DFT results

CoPtNi₂ (Pmmm) by GGA-PBEsol → net magnetic moment μ 0.83 μ_B/atom
PbSi4C5 (I-4) by GGA-PBEsol → c13 123.5 GPa, c33 337.3 GPa, c44 196.2 GPa, Poisson's ratio νH in the Hill approximation 0.189, isotropic aggregate VP 8.520 km/s, vt (polycrystal) 5.275 km/s
delta2-MoN, +0.5% biaxial strain parallel to (0001) by LDA → average DOS within approximately ±0.2 eV of the Fermi level 0.458 states/eV per atom, ⟨vF⟩ 7.018 10⁵ m/s
LuHf₂NbO₈ (Cmm2) by MACE-MPA-0 (machine-learned potential) → cell volume per atom 12.9 A^3/atom
Mo₂S₃Se, atomically thin sheet, -2.4% in-plane biaxial strain by MS2 (remark: doubtful) → EA 4.25 eV
Fe₃NiB₂ (Fmm2), uniaxial strain ε = -2% along [001] by GGA-PBEsol → computed band-gap energy 0.00 eV
Mg₆S₅Se (P3m1) by PBE+D3(BJ) → average electron effective mass 0.25 m_e
MnNbP₂ (P3̄m1), external pressure of 4.5 GPa by GGA-PBE → net magnetic moment μ 0.46 μ_B/atom
Al₂PAs (R3m), -1.2% biaxial strain parallel to (0001) by GGA-PBEsol → strain energy 3.500 meV/atom, average in-plane stress (tensile positive) -2.140 GPa
HfSi5N8 (I-4) by GFN1-xTB (tight binding) → cell volume per atom 11.0 A^3/atom
CaMn₂SbBi (P3m1), uniaxial strain ε = +1.6% along [112̄0] by GGA-PBEsol → net magnetic moment μ 0.00 μ_B/atom
27R-SiC, uniaxial strain ε = +1.6% along [112̄0] by GGA-PBEsol → average electron effective mass 0.39 m_e; vs observed: unstrained SiC (α, P63mc): electron mass = 0.62 m_e (weighted average over directions)
B1 PbS by r²SCAN → VRH shear modulus G 33.51 GPa, VRH Young's modulus 84.93 GPa, c11 146.6 GPa, c12 17.83 GPa, c44 20.95 GPa; vs observed: shear modulus = 32.6 GPa (galena), Young's modulus = 83.3 GPa (galena), C11 = 127 GPa (galena, single crystal, 298 K), C12 = 29.8 GPa (galena, single crystal, 298 K), C44 = 23 GPa (300 K)
PbZrO3 (Pm-3m), on the lattice of PbTiO3 by GGA-PBEsol → computed minimum vertical band gap 2.342 eV
ReSSe (R3m) by PBE+D3(BJ) → cell volume per atom 17.9 A^3/atom
W₃MoO₁₂ (P4/mmm), +3.38% [100]/[001] shear strain by r²SCAN → computed band-gap energy 0.50 eV